DFT results

## Ta2Si in Pnma, Si_Ta^{0} (9-fold site), 24-atom cell, Si-rich growth conditions
HSE06 hybrid DFT results
remark: doubtful: it includes the strain energy of another functional's geometry
defect formation enthalpy ΔH_f: 1.86 eV

## B2 PdCu in Pm-3m, Al substituting for Cu, 1 in 16
PET-OMAD-S (machine-learned potential) results
substitution energy E_sub: -2.62 eV

## WRuCu2Al6 in Amm2, (010) surface plane, 6.4 Å slab
SOGGA results
remark: doubtful: it includes the strain energy of another functional's geometry
E_surf: 1.68 J/m^2

## Mg3MnO4 in I4/mmm
rigid-ion Morse (force field) results
remark: not the ground state
arithmetic mean of the Voigt and Reuss shear moduli: 94.29 GPa
modulus of elasticity (Hill average): 235.7 GPa
C11: 277.0 GPa
C12: 95.47 GPa
C13: 96.72 GPa
C33: 282.9 GPa

## MgFePd6 in P4/mmm, In_Mg, 1 in every 4 substituted
DFT (PBEsol) results
DOS within ~0.4 eV of E_F: 0.841 states/eV per atom
spin polarization around the Fermi energy: -12.44 %
total spin magnetic moment of the cell: 16.97 Bohr magnetons
largest local spin magnetic moment μ_spin: 3.270 Bohr magnetons

## Rb5AgAs2 in R-3m, Sn substituting for As, 1 in 8
r2SCAN+D3(BJ) results
substitution energy E_sub: 1.51 eV

## BaSr2Sc2O6 in I4/mmm, neutral Sr interstitial, 33-atom cell
HSE06 hybrid DFT results
remark: doubtful: the run may have ended in a false, metastable or unconverged electronic or spin state
calculated largest energy gap near the Fermi level: 2.732 eV
calculated gap between the highest occupied and lowest unoccupied levels: 0.495 eV

## LaAs5 in P21/m, P substituting for As (5-fold site), 1 in 30
vdW-DF results
remark: doubtful: it includes the strain energy of another functional's geometry
substitution energy E_sub: 0.03 eV

## SnSiGe2 in P-4m2
r2SCANh results
calculated largest energy gap near the Fermi level: 0.384 eV
calculated gap between the highest occupied and lowest unoccupied levels: 0.384 eV

## W2AlInO8 in Pmmm
PET-OMAD-S (machine-learned potential) results
average volume per atom: 11.2 A^3/atom

## 1T-PtSe2 in P-3m1, Y substituting for Pt, 1 in 9
SevenNet-0 (machine-learned potential) results
remark: doubtful: it includes the strain energy of another functional's geometry
substitution energy E_sub: -2.65 eV

## Li2NbO3 in C2/m, (010) surface plane, 4.4 Å slab
HSE12+SOC results
EA: 1.76 eV

## MoCo3Si4 in R3, Al substituting for Si (next to 6 Co, 1 Mo and 6 Si), 1 in 16
r2SCAN meta-GGA results
substitution energy E_sub: 0.02 eV

## PdAsS in P213, (001) surface plane, 11.8 Å slab
DFT (PBEsol) results
ionisation energy: 5.05 eV

## NaHCN2 in Pbcm, P_N (4-fold site), 12.5% P-doped
DFT (PBEsol) results
mean distance between the dopant and the closest atom: 1.427 Å
volumetric strain based on volume per atom: 26.39 %

## kotulskite (PdTe) in P63/mmc, Na_Pd, 1 in every 16 substituted
r2SCAN meta-GGA results
DOS within ~0.4 eV of E_F: 0.501 states/eV per atom

## Mg2BiPO6 in Cmcm
r2SCAN meta-GGA results
average volume per atom: 12.2 A^3/atom
experiment: Mg2BiPO6 (Pnma): volume = 12.25 Å³/atom (diffraction)

## BaNiSnGe2 in I4mm
DFT-LDA results
remark: doubtful: it includes the strain energy of another functional's geometry
E_form: -0.51 eV per atom

## Y3ScIn4 in P4/mmm, (110) surface, 10.3 Å film
HSE12s results
DOS within ~0.2 eV of E_F: 0.650 states/eV per atom

## CsRb2Au3SbAs in R3m
r2SCAN meta-GGA results
remark: doubtful
CBM effective mass: 0.37 m_e

## MgPd3P in P21/m, (010) surface plane, 3.9 Å slab
HSE12s results
calculated E_g: 0.00 eV

## LaRuPdSi2 in I-4m2, Zr_La, 1 in every 9 substituted
r2SCAN+rVV10+SOC results
DOS within ~0.4 eV of E_F: 0.500 states/eV per atom

## RuTlTeO6 in P312, Ru_i^{0}, 27-atom simulation cell
DFT (PBEsol) results
maximum host-atom displacement: 0.383 Å

## Ba2Ti3Se8 in C2/m, (110) surface plane, 19.8 Å slab
HSE06 hybrid DFT results
ionisation energy: 4.97 eV